Calculated properties

Experimentally, PbSe (Fm-3m) has a volume of 28.45 Å³/atom (120 K, diffraction). With rev-vdW-DF2, we obtain for PbSe (I4/mmm) a volume of 29.4 Å³ per atom.

With rev-vdW-DF2, we obtain for Cd1 Pb3 S4 (Amm2, #38) a volume of 25.0 Å³ per atom.

Calculations on Cd1 Mg2 Te5 Zn2 (I-4m2, #119) with DFT-r2SCAN yield a volume of 31.9 Å³ per atom.

With DFT-r2SCAN, we obtain for Hf1 In5 Rh1 (P4/mmm, #123) a volume of 21.6 Å³ per atom.

With PET-OMat-S (machine-learned potential), we obtain for Co1 Pb1 Rh1 Ti1 (R3m, #160) a volume of 16.0 Å³ per atom.

Calculations on Cr2 Hf1 N1 (Cm, #8) with DFT-PBEsol (remark: doubtful) yield a volume of 12.1 Å³ per atom.

With EAM (force field), we obtain for TiWNiAl5 (P2) (-1.5% uniaxial strain along [010]) (remark: doubtful: it relaxed to a cell whose proportions differ from the given one's by over 8%) a volume of 16.0 Å³ per atom.

Calculations on Hg6 Mg2 Sr1 (Immm, #71) (+3.6% biaxial strain parallel to (001)) with DFT-PBEsol yield a volume of 24.8 Å³ per atom.